| crystal | space group | case | method | volume per atom [A^3/atom] | expt. |
|---|---|---|---|---|---|
| AlSb | P42/mnm | -1.5% uniaxial strain along [110] | LDA | 29.7 | unstrained AlSb (F-43m): volume = 28.86 Å³/atom (diffraction) |
| Hg4S2SeTe | Amm2 | - | PBEsol | 28.4 | - |
| NaScCdCl$_{6}$ | P3 | - | HSE06 | 22.6 | - |
| Pd3TeS4Se | R3 | - | rVV10 | 19.9 | - |
| Mo$_{5}$RuCuAl | Pmm2 | - | r2SCAN | 14.6 | - |
| Ba$_{4}$Ge$_{3}$O$_{10}$ | I4/mmm | uniaxial [110] strain of -0.75% | HSE06 | 13.0 | - |
| Fe$_{6}$BSiGe | P$\bar{6}$ | - | r2SCAN | 11.0 | - |
| rock-salt TiC | Fm-3m | +1% uniaxial strain along [110] | GFN1-xTB (tight binding) | 9.8 | unstrained TiC (Fm-3m): volume = 10.13 Å³/atom (diffraction) |
| Rh2Ni4In2BC | I4/mmm | - | r2SCAN | 12.3 | - |
| IrCu$_{2}$ | C2/m | - | vdW-DF3-opt2 | 12.6 | - |
| Mn2InGe | P4/mmm | - | PET-OMat-S (machine-learned potential) | 15.2 | - |
| SrTiF5 | C2/c | at 6 GPa | PBEsol | 12.5 | - |